DFT results

Task: estimate the DFT-r2SCAN result for ZrSe2 (P21/m) (remark: without LO-TO splitting).
Answer: highest zone-center phonon 238 cm⁻¹

Task: estimate the rVV10 result for beta-As2Te3 (R-3m) (+1.6% biaxial strain in the (0001) plane, other dimensions held) (remark: without LO-TO splitting).
Answer: highest zone-center phonon 176 cm⁻¹
As measured, unstrained As2Te3 (R-3m) has a highest zone-centre phonon of 198.3 cm⁻¹ (powder, 295 K, Raman scattering).

Task: estimate the DFT-r2SCAN result for SiC (Imm2) (-1.5% biaxial strain in the (001) plane) (remark: without LO-TO splitting).
Answer: highest zone-center phonon 924 cm⁻¹
When unstrained SiC (3-layer polytype, F-43m) is measured, the highest zone-centre phonon is 795 cm⁻¹ (Raman).

Q: What does DFT (LDA) give for NaSrAs (F-43m) (remark: without LO-TO splitting)?
A: The highest zone-center phonon is 165 cm⁻¹.

Q: What does DFT-r2SCAN give for PbCaF4 (I41/amd) (remark: without LO-TO splitting)?
A: The highest zone-center phonon is 362 cm⁻¹.

Task: estimate the r2SCAN+D3(BJ) result for Sb4SSeTe4 (Pm) (remark: without LO-TO splitting).
Answer: highest zone-center phonon 227 cm⁻¹

Task: estimate the SevenNet-l3i5 (machine-learned potential) result for BaAg2Ga2 (I4/mmm) (remark: doubtful: it relaxed to a cell whose proportions differ from the given one's by over 8%; without LO-TO splitting).
Answer: highest zone-center phonon 130 cm⁻¹

Task: estimate the DFT-PBEsol result for ZnIn2HfO6 (R3) (lattice fixed to that of ZnIn2GeO6) (remark: without LO-TO splitting).
Answer: highest zone-center phonon 717 cm⁻¹

Q: What does rVV10 give for ordered MoS0.25Te1.75 (P3m1) (remark: without LO-TO splitting)?
A: The highest zone-center phonon is 342 cm⁻¹.

Task: estimate the EAM (force field) result for TiCuAl6 (P4/mmm) (remark: without LO-TO splitting).
Answer: highest zone-center phonon 294 cm⁻¹

Q: What does DFT-r2SCAN give for double perovskite Ba2YSbO6 (remark: without LO-TO splitting)?
A: The highest zone-center phonon is 760 cm⁻¹.

Q: What does DFT-PBEsol give for ordered In0.4Sc0.4Al0.2N (R3m) (lattice fixed to that of Y2Sc2AlN5) (remark: without LO-TO splitting)?
A: The highest zone-center phonon is 615 cm⁻¹.

Task: estimate the HISS result for Ag3SO4F (P-43m) (remark: without LO-TO splitting).
Answer: highest zone-center phonon 1133 cm⁻¹

Task: estimate the MACE-MPA-0 (machine-learned potential) result for PtRhCu6 (P4/mmm) (remark: without LO-TO splitting).
Answer: highest zone-center phonon 223 cm⁻¹

Q: What does DFT-HSE06 give for Rh2PtAl (P4/mmm) (remark: without LO-TO splitting)?
A: The highest zone-center phonon is 256 cm⁻¹.

Q: What does DFT-PBEsol give for 2H-barium nickel trioxide (P63/mmc) (uniaxial [0001] strain of -2%) (remark: without LO-TO splitting)?
A: The highest zone-center phonon is 661 cm⁻¹.

Task: estimate the CHGNet 0.3.0 (machine-learned potential) result for Sr2Mn2OTe2F2 (I4/mmm) (-1.5% uniaxial strain along [110], other dimensions held) (remark: without LO-TO splitting).
Answer: highest zone-center phonon 388 cm⁻¹

Q: What does DFT-PBEsol give for In3AlAs4 (P3m1) (remark: without LO-TO splitting)?
A: The highest zone-center phonon is 344 cm⁻¹.

Task: estimate the DFT-PBEsol result for TiNb6In (Pm-3) (remark: without LO-TO splitting).
Answer: highest zone-center phonon 249 cm⁻¹

Q: What does DFT-PBEsol give for L12 Mn3Ge (uniaxial [001] strain of -1.2%) (remark: without LO-TO splitting)?
A: The highest zone-center phonon is 308 cm⁻¹.

Q: What does PET-MAD-S 1.6 (machine-learned potential) give for IrRhZnAl (F-43m) (remark: without LO-TO splitting)?
A: The highest zone-center phonon is 305 cm⁻¹.

Task: estimate the SevenNet-l3i5 (machine-learned potential) result for barium metaniobate (BaNb2O6) (C2/m) (uniaxial [001] strain of -0.8%) (remark: without LO-TO splitting).
Answer: highest zone-center phonon 822 cm⁻¹

Q: What does MACE-MPA-0 (machine-learned potential) give for tricobalt nitride (Co3N) (P6322) (uniaxial [0001] strain of -0.75%) (remark: without LO-TO splitting)?
A: The highest zone-center phonon is 434 cm⁻¹.

Q: What does rVV10 give for TlNbOBr4 (C2) (under 2 GPa) (remark: without LO-TO splitting)?
A: The highest zone-center phonon is 618 cm⁻¹.